compound & symmetry & system & method & remark & result & experimental value \\
\hline
CsLiTeSe & P3m1 & - & HSE06 & - & electron band mass 0.38 m₀ & - \\
Br$_{6}$Cs$_{2}$KMo & Fm-3m, cubic & - & r2SCAN & - & V/N 37.2 Å³/atom & - \\
Li$_{3}$PSe$_{4}$ (lithium tetraselenophosphate) & Pmn2$_{1}$, orthorhombic & - & HISS & doubtful & electron band mass 0.62 m₀ & - \\
Cs$_{2}$ReCl$_{6}$ (cesium hexachlororhenate) & Fm-3m, cubic & - & HSE06 & - & V/N 32.3 Å³/atom & volume 29.96 Å³/atom (diffraction) \\
Nb8Re & I4/mmm & - & r2SCAN & - & V/N 17.6 Å³/atom & - \\
Bi2O2Te & I4/mmm & +1% uniaxial strain along [110] & LDA & - & DOS within ~0.2 eV of E$_{F}$ 0.065 states/eV per atom & - \\
Ca$_{3}$Ga$_{2}$O$_{6}$ & I4/mmm, tetragonal & +1% [100] uniaxial strain & SCAN & - & calculated E$_{g}$ 2.12 eV & - \\
Ag$_{8}$F$_{6}$S & R-3, rhombohedral & - & r2SCAN & - & formation enthalpy -0.98 eV atom⁻¹ & - \\
CFe$_{2}$ScV & P4/mmm, tetragonal & - & OFR2 & - & V/N 11.7 Å³/atom & - \\
Al$_{6}$Co$_{5}$ & Immm, orthorhombic & - & r2SCAN & - & formation enthalpy -0.48 eV atom⁻¹ & - \\
MnO$_{6}$Y$_{2}$Zn & C2/m, monoclinic & spins antiparallel between neighbouring (110) planes & PBEsol & - & mass per unit volume 5.997 g/cm3; average nearest-neighbour interatomic distance 1.964 Å & - \\
A15 AuV$_{3}$ & - & under biaxial strain of +1.5% in the (111) plane, other dimensions fixed & AM05 & - & calculated E$_{g}$ 0.00 eV & unstrained AuV3 (A15, Pm-3n): band gap 0 eV (a metal, no gap) \\
Pt$_{6}$SnW & P4/mmm, tetragonal & - & rSCAN & doubtful: it includes the strain energy of another functional's geometry & formation enthalpy -0.25 eV atom⁻¹ & - \\
HgPb$_{3}$Te$_{4}$ & P-43m, cubic & - & SevenNet-l3i5 (machine-learned potential) & - & formation enthalpy -0.20 eV atom⁻¹ & - \\
BiK$_{2}$Li & Cmcm, orthorhombic & - & optPBE-vdW & - & bulk elastic modulus 14 GPa & - \\
CdMg$_{2}$S$_{2}$Te & Cmc2$_{1}$, orthorhombic & +1.5% isotropic strain within the (001) plane & r²SCANh & - & calculated E$_{g}$ 3.15 eV & - \\